Simulation summary

AuCd3 (Pm-3m), (111) surface, 7.4 Å film
functional: revPBE
remark: doubtful
D(E) averaged from about 0.2 eV below to about 0.2 eV above EF: 0.302 states/eV per atom

InAl3As4 (#160), Sn_As center (site 4 of 4), doped with 25% tin
functional: DFT-LDA
remark: doubtful
total spin moment ms of the cell: 0.298 μ_B
largest on-site spin moment: 0.196 μ_B

zeta′-Au5Sn, In_Sn center, 1 in every 4 substituted
functional: DFT (PBEsol)
remark: doubtful
substitution energy E_sub: -0.10 eV

Mg2ZnCl6 (C2/m)
functional: PBE+D3(BJ)
E_form: -1.75 eV/atom

rhodium germanide (RhGe) (#62), (100) surface plane, thickness t = 5.7 Å
functional: AM05
remark: doubtful
D(E) averaged from about 0.2 eV below to about 0.2 eV above EF: 0.637 states/eV per atom

LaPd2As2 (#139)
functional: DFT (PBE)
unit cell dimension a: 4.345 Å
c-axis lattice parameter: 10.54 Å

TiW3 (Cmmm), (010) surface, 4.5 Å film
functional: DFT (PBE)
remark: doubtful: it includes the strain energy of another functional's geometry
surface energy: 2.98 J/m2

Al4SbAs3 (#215)
functional: DFT (r2SCAN)
bulk elastic modulus: 70 GPa

NaBiTe2 (#160)
functional: DFT (PBEsol)
unit cell dimension a: 5.243 Å
c-axis lattice parameter: 20.10 Å

Ti4Si3Ge (P2/m), neutral Ge-on-Si antisite (site 3 of 3), 32-atom cell
functional: DFT (r2SCAN)
D(E) averaged from about 0.4 eV below to about 0.4 eV above EF: 0.528 states/eV per atom

bcc tungsten, (111) surface plane, thickness t = 10.1 Å
functional: PET-MAD-S 1.6 (machine-learned potential)
surface energy: 4.00 J/m2
experimental value: W (Im-3m): mean surface energy 2.9 J/m²

CdHgSTe (P2), Sb substituting for Te (next to 2 Cd and 2 Hg), 1 in 6
functional: MACE-MPA-0 (machine-learned potential)
substitution energy E_sub: 0.69 eV

CoNiSi2 (#31)
functional: DFT (PBE)
E_form: -0.53 eV/atom

beta-silicon nitride, (0001) surface plane, thickness t = 4.4 Å
functional: r2SCAN+D4
surface energy: 3.36 J/m2
experimental value: Si3N4 (phase not stated): mean surface energy 1.8 J/m² (clean powder)

3C-aluminum nitride, (110) surface plane, thickness t = 10.8 Å
functional: PET-OMAD-S (machine-learned potential)
surface energy: 2.36 J/m2

chalcopyrite copper gallium diselenide
functional: PET-OMat-S (machine-learned potential)
volume: 22.6 Å^3/atom
experimental value: volume 21.76 Å³/atom (293 K, diffraction)

2H-tin disulfide, ultrathin sheet, 3 ML
functional: HSE06@PBE
electron affinity χ: 4.95 eV
experimental value: SnS2 (P-3m1): electron affinity 4.16 eV (single crystal, 300 K, slight surface contamination, possible band bending, XPS and IPES)

chromium silicon telluride (CrSiTe3) (#148), Ga_Si center, 1 in every 6 substituted
functional: DFT (r2SCAN)
remark: doubtful: the moment doesn't fit the electron count, so bands are partly filled on this k-mesh
theoretical energy separation between the highest filled and lowest empty states: 0.000 eV

lead metagermanate (PbGeO3) (#167), V_O× center, 40 atoms/cell
functional: DFT (PBEsol)
mean radial displacement of the defect's first coordination shell (positive outward): 0.041 Å
maximum host-atom displacement Δr_max: 0.246 Å

CdIn4As4S (#160), (11-20) surface plane, thickness t = 6.5 Å
functional: r2SCAN+D3(BJ)
VBM depth below vacuum: 5.25 eV

AlCu (#187), (11-20) surface plane, thickness t = 6.9 Å
functional: vdW-DF-cx
work function: 4.07 eV

Ta4Nb2O15 (#8)
functional: DFT (r2SCAN)
theoretical band gap: 3.20 eV

Hf2Cd (#139), (001) surface plane, thickness t = 20.6 Å
functional: DFT-LDA
D(E) averaged from about 0.2 eV below to about 0.2 eV above EF: 1.021 states/eV per atom

Si3C (P-4m2), neutral Si vacancy (next to 2 C), 32-atom cell
functional: DFT (r2SCAN)
D(E) averaged from about 0.4 eV below to about 0.4 eV above EF: 0.192 states/eV per atom